Computed values

* SnP (space group I4mm): r2SCAN mean atomic volume 22.4 A^3/atom
* Ca$_{3}$InP$_{3}$ (space group Pnma): r2SCAN mean atomic volume 24.1 A^3/atom
* SrPr$_{2}$Sc$_{2}$O$_{7}$ (space group I4/mmm): r2SCAN mean atomic volume 14.0 A^3/atom
* BaMnPF (space group P4/nmm): r2SCAN mean atomic volume 20.7 A^3/atom [experiment: volume 20.75 Å³/atom (293 K, diffraction)]
* thenardite-type Cd$_{2}$SiO$_{4}$: r2SCAN mean atomic volume 12.5 A^3/atom
* Cu2InAlTe4 (space group I-42m): r2SCAN+rVV10 mean atomic volume 28.4 A^3/atom
* chalcopyrite ZnSiN$_{2}$: r2SCAN mean atomic volume 10.2 A^3/atom
* BiTe$_{2}$ (space group C2/m): r2SCAN+rVV10 mean atomic volume 35.1 A^3/atom
* sarcopside-type Co$_{3}$(PO$_{4}$)$_{2}$ (space group P2$_{1}$/c): r2SCAN+U mean atomic volume 11.2 A^3/atom [experiment: volume 11.17 Å³/atom (diffraction)]
* CsGdS$_{2}$ (space group R-3m): r2SCAN+rVV10 mean atomic volume 29.3 A^3/atom [experiment: volume 29.41 Å³/atom (293 K, diffraction)]
* Ag$_{6}$SiO$_{4}$(SeO$_{4}$) (space group I4$_{1}$/amd): r2SCAN mean atomic volume 14.0 A^3/atom
* Li$_{2}$CdSiO$_{4}$ (space group Pmn2$_{1}$): r2SCAN mean atomic volume 10.9 A^3/atom [experiment: Li2CdSiO4 (Pnma): volume 11.11 Å³/atom (diffraction)]
* Ba$_{2}$BiSbO$_{6}$ (space group C2/m): r2SCAN mean atomic volume 15.7 A^3/atom [experiment: volume 15.54 Å³/atom (diffraction)]
* GaTe (space group R3m): r2SCAN+rVV10 mean atomic volume 30.4 A^3/atom [experiment: GaTe (C2/m): volume 29.94 Å³/atom (diffraction)]
* Sr2PtInO6 (space group P21/c): r2SCAN mean atomic volume 13.2 A^3/atom
* Sb$_{4}$As$_{2}$Se$_{3}$ (space group C2/m): r2SCAN+rVV10 mean atomic volume 27.7 A^3/atom
* Ti$_{3}$O$_{5}$ (space group C2/m): r2SCAN+U mean atomic volume 11.2 A^3/atom [experiment: volume 10.93 Å³/atom (diffraction)]
* PtSe$_{2}$ (space group R-3m): r2SCAN+rVV10 mean atomic volume 22.6 A^3/atom [experiment: PtSe2 (P-3m1): volume 20.18 Å³/atom (diffraction)]
* SmZn$_{3}$P$_{3}$ (space group P6$_{3}$/mmc): r2SCAN mean atomic volume 19.7 A^3/atom
* NaHSO4 (space group P21/c): r2SCAN mean atomic volume 11.8 A^3/atom
* CaMn(PO4)2 (space group C2/m): r2SCAN+U mean atomic volume 11.6 A^3/atom
* cation-ordered orthorhombic ZnTiN$_{2}$: r2SCAN mean atomic volume 12.0 A^3/atom
* NbAu$_{2}$ (space group P6/mmm): r2SCAN mean atomic volume 17.2 A^3/atom [experiment: volume 16.69 Å³/atom (diffraction)]
* Cu$_{2}$MnSnTe$_{4}$ (space group I-42m): r2SCAN+rVV10 mean atomic volume 28.9 A^3/atom
* NH$_{4}$V(NH$_{3}$)O(PO$_{4}$) (space group P2$_{1}$): r2SCAN+U+rVV10 mean atomic volume 8.5 A^3/atom
* Yb$_{2}$O$_{2}$S (space group P-3m1): r2SCAN mean atomic volume 15.6 A^3/atom
* Ta$_{2}$MoO$_{6}$ (space group P-31m): r2SCAN+U mean atomic volume 11.9 A^3/atom
* MgNiF$_{6}$ (space group R-3): r2SCAN+U mean atomic volume 11.0 A^3/atom
* GaAlS3 (space group Cc): r2SCAN mean atomic volume 22.0 A^3/atom
* Cu$_{2}$ZrS$_{3}$ (space group C2/m): r2SCAN mean atomic volume 18.8 A^3/atom
* NaIO$_{2}$F$_{2}$ (space group Cmcm): r2SCAN mean atomic volume 15.5 A^3/atom [experiment: volume 15.43 Å³/atom (293 K, diffraction)]
* Y$_{6}$NiBr$_{10}$ (space group P-1): r2SCAN+rVV10 mean atomic volume 30.2 A^3/atom